formula & symmetry & theory & remark & volume [Å³/atom] & observed \\
\hline
CrB4 & Immm & r2SCAN+rVV10 & - & 7.3 & volume = 7.45 Å³/atom (diffraction) \\
Co$_{4}$SbAs$_{3}$S$_{4}$ & R3 & PET-OMat-S+D3(BJ) (machine-learned potential) & - & 14.5 & - \\
nickel oxide & Fm$\bar{3}$m & MACE-MPA-0 (machine-learned potential) & not the ground state & 9.6 & volume = 9.08 Å³/atom (diffraction) \\
AlGaAs$_{2}$ & P3m1 & PET-MAD-S 1.6 (machine-learned potential) & - & 22.9 & - \\
InGaN2 & P3m1 & DFT-PBEsol & - & 13.4 & - \\
Ta4Nb2CN5 & Pm & DFT-PBE & - & 11.7 & - \\
HfZrTiN$_{3}$ & C2 & DFT-PBEsol & - & 10.9 & - \\
Li$_{2}$BiSbO$_{6}$ & Amm2 & MACE-MPA-0+D3(BJ) (machine-learned potential) & - & 14.9 & - \\